As measured, Ag2O (Pn-3m) has a highest zone-centre phonon of 540 cm⁻¹ (powder, 300 K, far-infrared absorption). Within PBE, cubic Ag2O (Pn-3m) (remark: without LO-TO splitting) is found to have a highest zone-center phonon of 514 cm⁻¹.
Within PBE+U, monoclinic Ba6 Co1 O12 Ru2 (Cm, no. 8) is found to have a magnetic moment of 0.1 μB per atom.
Co5Ru3 (P-6m2) was studied in PW91, where its density of states within about 0.2 eV of the Fermi level equals 1.063 states/eV per atom, its spin polarisation near the Fermi level equals -45.04 % and its largest spin moment on one atom equals 1.713 μB.
monoclinic Hg3 S2 Se1 (C2, no. 5) was studied in PBE+D3(BJ), where its lattice constant a equals 7.346 Å, its lattice constant b equals 4.177 Å, its lattice constant c equals 9.594 Å, its density equals 8.404 g/cm³, its mean distance to the nearest neighbour equals 2.438 Å and its β of the conventional cell equals 90.83 °.
BaCaO2 (P-6m2) was studied in rigid-ion Morse (force field), where its shear modulus (Hill average) equals 35.22 GPa, its Young's modulus (Hill average) equals 91.62 GPa, its elastic constant C11 equals 110.0 GPa, its elastic constant C12 equals 56.19 GPa, its elastic constant C13 equals 41.95 GPa and its elastic constant C33 equals 206.4 GPa.
Within PBEsol, B27 titanium monosilicide ((010) in-plane biaxial strain of +0.8%) is found to have a density of states within about 0.2 eV of the Fermi level of 0.318 states/eV per atom, an energy relative to the unstrained cell of 1.590 meV/atom and a mean in-plane stress, positive in tension of 2.260 GPa.
Within PBE, tetragonal La1 Pt2 Sn1 (P4/mmm, no. 123) (remark: without LO-TO splitting) is found to have a highest zone-center phonon of 135 cm⁻¹.
Within r²SCAN, hexagonal dipalladium silicide (P6_3/mmc, no. 194) is found to have a density of states within about 0.2 eV of the Fermi level of 0.420 states/eV per atom.
Within RPBE, BaHgFeAs2 (F222) (remark: doubtful) is found to have a density of states within about 0.4 eV of the Fermi level of 0.685 states/eV per atom.
tetragonal Al1 Au1 O2 (P4/mmm, no. 123) was studied in vdW-DF-cx, where its volume equals 13 Å³ per atom.
Within SevenNet-l3i5 (machine-learned potential), monoclinic Mg3 Pb3 S4 Se2 (Cm, no. 8) is found to have a formation energy of -0.9 eV per atom.
Within PBEsol, TiNb5W2C4 (Pm) is found to have a shortest distance from Nb to its first shell of neighbours of 2.153 Å and a longest distance from Nb to its first shell of neighbours of 2.207 Å.
Within CHGNet 0.3.0 (machine-learned potential), rhombohedral diiron trisulfide (R-3c, no. 167) ((0001) in-plane biaxial strain of +1.6%) is found to have a volume of 14 Å³ per atom.
rock-salt CsF (Fm-3m) was studied in PBE+D3, where its hole mass (harmonic mean over directions) equals 2.175 m_e.
tetragonal O6 Pb2 Ru1 Ti1 (P4/mmm, no. 123) was studied in MACE-MPA-0 (machine-learned potential), where its volume equals 13 Å³ per atom.
Experimentally, InGaO3 (P63/mmc) at ambient pressure has a volume of 11.42 Å³/atom (diffraction). Within PBE, monoclinic InGaO3 (under an applied pressure of 2.5 GPa) is found to have a volume of 13 Å³ per atom.
Within LDA, hexagonal aluminium nitride (P6_3/mmc, no. 194) (remark: doubtful: it relaxed to a cell whose proportions differ from the given one's by over 8%) is found to have a lowest optical phonon at the zone centre (negative if imaginary) of -58.40 cm⁻¹.
Experiment gives unstrained CuCl (F-43m) a band gap of 3.4 eV (0 K). beta-copper monochloride (+2% axial strain along [1-100] at fixed cross-section) was studied in HSE06, where its computed band gap equals 2.3 eV.
Within GFN1-xTB (tight binding), AlB5P6 (Amm2) (at 2 GPa) is found to have a density of states within about 0.4 eV of the Fermi level of 0.100 states/eV per atom.
Within PBE, triclinic Nb1 O5 Ta1 (P1, no. 1) (P1 site ordering, fraction of unlike pairs = 33%) is found to have a lattice constant a of 5.530 Å, a lattice constant b of 6.784 Å and a lattice constant c of 8.670 Å.
Sr2ZrTiO6 (P4/mmm) (at 4 GPa) was studied in PBEsol, where its change in volume equals -2.199 %.
tetragonal Al2 Ga1 N4 Sc1 (P4mm, no. 99) was studied in PBE, where its lattice constant a equals 3.030 Å, its lattice constant c equals 8.428 Å, its density equals 4.821 g/cm³, its mean distance to the nearest neighbour equals 2.022 Å, its shortest distance from Ga to its first shell of neighbours equals 2.051 Å and its longest distance from Ga to its first shell of neighbours equals 2.300 Å.
A sheet of WMoS2Se2 (+3.2% uniaxial strain along a shortest lattice vector, other dimensions held) was studied in PBE (remark: without LO-TO splitting), where its highest zone-center phonon equals 393 cm⁻¹.
Measurements on Li (P63/mmc) find a volume of 21.34 Å³/atom (78 K, diffraction). Within PBE, hcp elemental lithium (P6_3/mmc, no. 194) is found to have a volume of 20 Å³ per atom.
rhombohedral bismuth monotelluride (R-3m, no. 166) ((0001) in-plane biaxial strain of +0.5%) was studied in PBE, where its strain normal to the (0001) plane equals -0.755 %.
tetragonal C1 N2 Nb3 Ru1 (I4mm, no. 107) (under an applied pressure of 4 GPa) was studied in r²SCAN, where its lattice constant a equals 4.364 Å, its lattice constant c equals 8.544 Å, its density equals 8.568 g/cm³, its mean distance to the nearest neighbour equals 2.145 Å, its shortest distance from N to its first shell of neighbours equals 2.118 Å and its longest distance from N to its first shell of neighbours equals 2.189 Å.
Within MACE-MPA-0 (machine-learned potential), YSc2GaN4 (I4/mmm) is found to have a lowest optical phonon at the zone centre (negative if imaginary) of -135.0 cm⁻¹.
Experimentally, NiAl (B2, Pm-3m) has a formation enthalpy of -120 kJ/mol. hexagonal nickel monoaluminide (P-6m2, no. 187) was studied in r²SCAN, where its formation energy equals -0.5 eV per atom.
Within PET-OMAD-S (machine-learned potential), V6SiAs (Pm-3) (-0.5% uniaxial strain along [001]) is found to have an energy relative to the unstrained cell of 0.252 meV/atom and a uniaxial stress, positive in tension of -1.317 GPa.
Experiment gives unstrained Se (hexagonal selenium, P3121) a band gap of 1.8 eV (quoted experimental value). trigonal elemental selenium (uniaxial strain ε = -0.75% along [11-20]) was studied in revPBE+D3, where its computed band gap equals 0.5 eV.
hexagonal Au5 Sr1 (P6/mmm, no. 191) (uniaxial strain ε = +0.75% along [0001]) was studied in LDA, where its lowest optical phonon at the zone centre (negative if imaginary) equals 43.92 cm⁻¹.
Within PET-OMAD-S (machine-learned potential), orthorhombic Ge1 Si1 Ti2 (Pmmm, no. 47) ((001) in-plane biaxial strain of -1%) is found to have an energy relative to the unstrained cell of 2.306 meV/atom and a mean in-plane stress, positive in tension of -2.457 GPa.